- tennantite (Cu12As4S13), biaxial ε∥ = +2%, (001) plane: DFT-PBEsol density of states within about 0.4 eV of the Fermi energy 0.340 states/eV per atom, E_strain 2.958 meV per atom, mean in-plane normal stress in the tension-positive convention 1.584 GPa
- TiMoN2 (P-3m1), P-3m1 order with 62% unlike pairs: PW91 density of states within about 0.4 eV of the Fermi energy 0.383 states/eV per atom
- fct PtCo, FM state: DFT-PBE density of states within about 0.4 eV of the Fermi energy 1.194 states/eV per atom, spin polarisation in the vicinity of the Fermi level -60.51 %, maximum site-projected spin moment 1.905 μB; vs experiment: PtCo (P4/mmm): ordered moment 1.7 μB (for Co, on a powder)
- ReMo3S8 (P-6m2): PBE+D3(BJ) density of states within about 0.4 eV of the Fermi energy 0.253 states/eV per atom
- HfMnSi (Cmcm): DFT-r2SCAN density of states within about 0.4 eV of the Fermi energy 0.571 states/eV per atom, spin polarisation in the vicinity of the Fermi level -28.96 %, maximum site-projected spin moment 2.561 μB
- Ni11Ge2Te4 (P4mm), P = 2 GPa: vdW-DF2 density of states within about 0.4 eV of the Fermi energy 0.704 states/eV per atom
- WNbSe4 (P-3m1), -2.4% (0001) biaxial strain, out-of-plane dimension fixed: rev-vdW-DF2 density of states within about 0.4 eV of the Fermi energy 0.439 states/eV per atom, E_strain 17.10 meV per atom, mean in-plane normal stress in the tension-positive convention -5.468 GPa
- BiCu2LaBa2O7 (Pmm2): WC (remark: doubtful) density of states within about 0.4 eV of the Fermi energy 0.195 states/eV per atom
- TaZr3S8 (P2/m), at the lattice parameters of Zr3TaSe8: r2SCAN+D3(BJ) (remark: doubtful: the average over energy may be far from the value at the Fermi level itself, and can even change the other way) density of states within about 0.4 eV of the Fermi energy 0.311 states/eV per atom
- ordered SnSSe0.5Te0.5 (P3m1), ordered P3m1 structure with 40% unlike-atom pairs: DFT (LDA) density of states within about 0.4 eV of the Fermi energy 0.270 states/eV per atom
- Co6ZrGe3Si3 (P-6m2): AM05 density of states within about 0.4 eV of the Fermi energy 0.699 states/eV per atom
- VMo3S7Se (P3m1), biaxial ε∥ = -0.5%, (0001) plane: DFT (LDA) density of states within about 0.4 eV of the Fermi energy 0.225 states/eV per atom, maximum site-projected spin moment 0.003 μB
- T2-V5B2Si, ε_[001] = -2%, uniaxial: DFT-PBEsol density of states within about 0.4 eV of the Fermi energy 0.479 states/eV per atom, E_strain 5.593 meV per atom, uniaxial stress (+ tensile, − compressive) -8.106 GPa
- Bi3Sb3Se4S2 (P3m1): r2SCAN+D3(BJ) density of states within about 0.4 eV of the Fermi energy 0.133 states/eV per atom
- CuAl5 (R-3c): DFT-PBE (remark: doubtful) density of states within about 0.4 eV of the Fermi energy 0.438 states/eV per atom
- Al3Ti5N8 (C2/m): DFT-r2SCAN density of states within about 0.4 eV of the Fermi energy 0.310 states/eV per atom